Calculations on AlCo<sub>2</sub>Ta<sub>2</sub>As (Fdd2) with MS1 yield a calculated band gap E<sub>g</sub> of 0.9 eV.

With r2SCAN+rVV10, we obtain for BaAg2C2O6 (P-3) (on the lattice of PbAg2C2O6) an electron effective mass of 0.68 mₑ.

Calculations on SnS<sub>2</sub> (Fd-3m) with PBEsol yield a formation energy per atom of -0.6 eV atom⁻¹. Experimentally, SnS2 (hexagonal, P-3m1) has a formation enthalpy of -153.6 kJ/mol (298.15 K).

With OFR2, we obtain for TaRuPb<sub>2</sub>O<sub>6</sub> (P4/mmm) a magnetic moment per atom of 0.1 μ_B/atom.

With vdW-DF2, we obtain for CrRbTeO<sub>6</sub> (P312) (P = 15 GPa) a highest spin moment of any atom of 0.962 Bohr magnetons, a spin-orbit-induced magnetic anisotropy energy (positive for an easy axis) of -0.007 meV/atom, a K<sub>MCA</sub> (> 0 for an easy axis) of -0.087 MJ/m³ and an orbital magnetic moment μ<sub>L</sub> of the most magnetic species of -0.003 Bohr magnetons.

With r2SCAN, we obtain for ZrPd8 (I4/mmm) a mean atomic volume of 15 A^3/atom.

Calculations on GaV<sub>3</sub>O<sub>8</sub> (Cm) (without spin polarization) with HSE06 yield a calculated band gap E<sub>g</sub> of 0.0 eV.

Calculations on Co2Ni3Al3 (Amm2) with BEEF-vdW yield a density of states within about 0.2 eV of the Fermi energy of 0.696 states/eV per atom, a spin polarisation near the Fermi level of -51.19 % and a highest spin moment of any atom of 0.993 Bohr magnetons.

With MS0, we obtain for a two-dimensional structure of Sn<sub>3</sub>TiSe<sub>8</sub> an ionization energy of 6.0 eV.

With PBEsol, we obtain for RhCdF<sub>6</sub> (P-31c) a formation energy per atom of -1.8 eV atom⁻¹.

Calculations on Ca3Ti2O7 (Imm2) with LDA (remark: doubtful: it includes the strain energy of another functional's geometry) yield a formation energy per atom of -3.5 eV atom⁻¹. As measured, Ca3Ti2O7 (Cmc21) has a formation enthalpy of -4004 kJ/mol, or -3.4582 eV/atom (298 K).

With PBEsol, we obtain for KMnVF6 (P312) (-1% biaxial strain in the (0001) plane) a highest spin moment of any atom of 4.522 Bohr magnetons, a total energy per atom referenced to zero strain of -0.291 meV/atom and a mean biaxial stress (tension positive) of -0.428 GPa.

Calculations on SnIn<sub>6</sub>Sr<sub>2</sub> (P-3m1) with r2SCAN yield a B<sub>0</sub> of 41 GPa.

Calculations on Mn<sub>3</sub>Si<sub>2</sub> (R-3m) with AM05 yield a formation energy per atom of -0.3 eV atom⁻¹.

Calculations on LiLaPt2Al2 (P-3m1) with PET-MAD-S 1.6 (machine-learned potential) yield a B<sub>0</sub> of 82 GPa.

With PBEsol, we obtain for corundum-type V<sub>2</sub>O<sub>3</sub> (R-3c) (+0.5% isotropic strain within the (11-20) plane) (remark: doubtful) a mean atomic volume of 9 A^3/atom. Measurements on unstrained V2O3 (R-3c) find a volume of 9.91 Å³/atom (diffraction).

Calculations on Fe3GeO4 (I-42m) (at 6 GPa) with PBEsol (remark: not the ground state) yield a density of states within about 0.2 eV of the Fermi energy of 0.682 states/eV per atom, a spin polarisation near the Fermi level of -96.15 % and a highest spin moment of any atom of 3.358 Bohr magnetons.

With LDA, we obtain for Cd<sub>2</sub>SnSTe<sub>2</sub> (P-3m1) a calculated band gap E<sub>g</sub> of 0.0 eV.

Calculations on La2Co4GeSb3 (P-4m2) with r2SCAN+SOC yield a magnetic moment per atom of 0.2 μ_B/atom.

Calculations on Pd<sub>4</sub>Pt<sub>3</sub>Fe<sub>8</sub>Mn (P4mm) (fixed MnFe<sub>8</sub>Co<sub>3</sub>Pd<sub>4</sub> cell) with optB88-vdW yield a magnetic moment per atom of 1.5 μ_B/atom.

With PBEsol, we obtain for PtTlF<sub>3</sub> (Pm-3m) a lowest optical phonon frequency at Γ (imaginary shown as negative) of 28.49 1/cm.

With r2SCAN, we obtain for Ti<sub>2</sub>WHfSi<sub>4</sub> (Pmm2) (P = 12 GPa) a distance from titanium to the furthest atom in its first coordination sphere of 2.982 Å and a ΔV/V of -6.685 %.

With PET-OMat-S (machine-learned potential), we obtain for Ni<sub>10</sub>Pd<sub>4</sub>CoFe (C2/m) a formation energy per atom of 0.0 eV atom⁻¹.

Calculations on C<sub>5</sub>FeS<sub>5</sub> (C2/c) (P = 2 GPa) with r2SCAN+rVV10 yield a calculated band gap E<sub>g</sub> of 1.8 eV.